Computed values

When La2V2O3Te2 (space group I4/mmm) is calculated with r²SCAN, the atomic volume is 19.4 Å³ per atom.

We ran HSE on RaSr2Br6 (space group P-3m1) and found that its theoretical smallest direct gap is 5.68 eV.

We ran r2SCAN with independent particles and HSE06's gap, at long wavelengths on LiLuOF2 (space group P2_1/c) (gap: HSE06, wavelength: 589, thickness: 500) and found that its independent-particle refractive index in the long-wavelength limit is 1.65 and its independent-particle birefringence Δn in the long-wavelength limit is 0.042.

When Na2O (Fm-3m) is measured, the volume is 14.25 Å³/atom (diffraction). When Na2O (space group Fm-3m) is calculated with GGA-PBE, the atomic volume is 14.6 Å³ per atom.